tetragonal TaSiAs in P4/nmm by DFT (PBEsol) (remark: without LO-TO splitting) => top optical phonon 429 cm-1; vs observed: TaSiAs (P4/nmm): highest zone-centre phonon = 420 cm⁻¹ (nanostructure, Raman)
rhombohedral Al4CdSb4Te in R3m by r2SCAN meta-GGA (remark: without LO-TO splitting) => top optical phonon 331 cm-1
cubic HfSeTe in F-43m by r2SCAN meta-GGA (remark: without LO-TO splitting) => top optical phonon 200 cm-1
trigonal VTiZr4N6 in P3m1 by DFT (PBEsol) (remark: without LO-TO splitting) => top optical phonon 567 cm-1